First-principles data

Within DFT-PBEsol, Ag3TaSSe3 (space group R3m) (remark: without LO-TO splitting) is found to have a highest Γ-point phonon frequency of 378 cm-1.
Within DFT (LDA), PdSr2TeO6 (space group No. 12) is found to have an atomic volume of 13.3 Å³/atom.
Ga2PAs (space group C2/m) was studied in hybrid DFT (HSE06), where its calculated band-gap energy equals 1.10 eV. Experiment gives Ga2PAs (alloy, F-43m) a band gap of 2.0 eV (300 K).
Within hybrid DFT (HSE06), CdAg2SiSe3Te (space group No. 8) ((100) plane strained biaxially by -3%) is found to have an atomic volume of 26.4 Å³/atom.
Within DFT (r2SCAN), Hf3Si2 (space group No. 127) ((001) plane strained biaxially by +0.5%) is found to have a strain component in the direction normal to (001) of -0.492 %.
CsRbTlInTe2 (space group Pm) was studied in DFT-PBEsol, where its atomic volume equals 41.7 Å³/atom.
MgCa2Se3 (space group No. 71) was studied in r2SCAN+D3(BJ)-ATM, where its atomic volume equals 23.9 Å³/atom.
InGaO3 (space group Cmc21) was studied in r2SCAN+D3(BJ) (remark: without LO-TO splitting), where its highest Γ-point phonon frequency equals 725 cm-1.
Within GAM, IrKSe2 (space group No. 164) is found to have an average electron effective mass of 0.37 m₀.
Within MS1, PbCa2Cl6 (space group No. 12) is found to have a hole effective mass (harmonic mean over directions) of 1.890 m₀.
Within DFT-PBEsol, ZnMoNb2 (space group No. 123) is found to have an intrinsic resistivity at 300 K of 16.6 μΩ-cm.
In2Y2BN5 (space group No. 166) was studied in hybrid DFT (HSE06) (remark: without LO-TO splitting), where its highest Γ-point phonon frequency equals 723 cm-1.
Within PET-OMAD-S (machine-learned potential), Al2GaBN4 (space group No. 121) ((001) plane strained biaxially by -3%) is found to have an atomic volume of 9.1 Å³/atom.
Within DFT-PBEsol, HfV3P2 (space group I4mm) (-0.75% biaxial strain in the (110) plane) (remark: without LO-TO splitting) is found to have a highest Γ-point phonon frequency of 435 cm-1.
SnBa3S4 (space group No. 25) (at p = 4 GPa) was studied in HSE12s+SOC, where its atomic volume equals 27.7 Å³/atom.
Ga2GeTe (space group No. 122) ((001) plane strained biaxially by +3%) was studied in optPBE-vdW, where its strain energy Es equals 10.23 meV atom⁻¹ and its average in-plane stress (tensile positive) equals 1.898 GPa.
Cs2LaKI6 (space group No. 146) was studied in DFT (r2SCAN), where its lowest zone-center optical phonon frequency (negative if imaginary) equals 10.98 cm-1, its mean electronic dielectric constant ε∞ equals 2.999, its directionally averaged long-wavelength refractive index equals 1.732 and its birefringence (ne − no) equals -0.003.
ZnCaTeO5 (space group No. 15) was studied in SevenNet-0 (machine-learned potential), where its E_form equals -1.75 eV atom⁻¹.
Na4Rb3CsSe2Te2 (space group No. 107) was studied in DFT-PBEsol, where its bulk modulus equals 19 GPa.
Within GW (G0W0@HSE06), Li2KF3 (space group No. 71) (+1.6% equibiaxial strain in (010), other strain components zero) is found to have a calculated band-gap energy of 11.66 eV.
Within r2SCAN+rVV10, Rb2ZnGeSe4 (space group I-42m) (-2% biaxial strain in the (100) plane) is found to have an atomic volume of 26.8 Å³/atom.
Within DFT (r2SCAN), SnAl2Ag3Sr6 (space group No. 5) is found to have a mass per unit volume of 4.265 g/cm³, an average nearest-neighbor distance ⟨dNN⟩ of 2.997 Å, an a-axis length of 10.78 Å, a unit cell dimension b of 11.71 Å, a length of lattice vector c of 6.731 Å and a conventional unit cell angle β of 110.5 °.
Within vdW-DF-cx, A15 SnMo3 (space group No. 223) ((110) plane strained biaxially by +1.6%) is found to have a calculated band-gap energy of 0.00 eV.
ZrHf5O6 (space group No. 174) was studied in hybrid DFT (HSE06), where its atomic volume equals 12.5 Å³/atom.
Ga3B2As5 (space group No. 44) was studied in DFT-PBEsol, where its calculated band-gap energy equals 0.47 eV.
Ga3ZnTa2 (space group No. 166) was studied in PET-MAD-S 1.6 (machine-learned potential), where its E_form equals -0.16 eV atom⁻¹.
Rh3Ti (space group No. 194) was studied in DFT-PBEsol, where its atomic volume equals 13.8 Å³/atom. As measured, Rh3Ti (Pm-3m) has a volume of 13.96 Å³/atom (diffraction).
Within PET-MAD-S 1.6 (machine-learned potential), InScO3 (space group No. 148) is found to have a lowest zone-center optical phonon frequency (negative if imaginary) of 148.7 cm-1, an average lattice thermal conductivity at 300 K of 12.25 W/m-K, a lattice thermal conductivity perpendicular to the c axis at 300 K of 11.69 W/m-K, a κph ∥ c at 300 K of 13.38 W/m-K and a lattice thermal conductivity (κxx + κyy + κzz)/3 at 300 K with one isotope per element of 12.26 W/m-K.
Within DFT-PBEsol, Al3Ag2Ti (space group No. 6) is found to have a density of electronic states g(E) within roughly 0.2 eV on either side of the Fermi level of 0.382 states/eV per atom, a Voigt–Reuss–Hill shear modulus of 45.67 GPa, a Young's modulus (Voigt–Reuss–Hill average) of 120.3 GPa, a direction-averaged ωp of 4.401 eV, a directionally averaged resistivity–mean free path product of 16.04 10⁻¹⁶ Ω m² and a VRH Poisson's ratio of 0.317.
Within DFT-PBEsol, Al4Rh3Cu (space group No. 47) is found to have a bulk modulus of 189 GPa.
In2Te2BrI (space group No. 8) was studied in PET-OMat-S+D3(BJ) (machine-learned potential) (remark: without LO-TO splitting), where its highest Γ-point phonon frequency equals 220 cm-1.
MnAl (manganese aluminum) (space group No. 221) ((110) plane strained biaxially by +1.6%) was studied in MACE-MPA-0 (machine-learned potential) (remark: without LO-TO splitting), where its highest Γ-point phonon frequency equals 267 cm-1.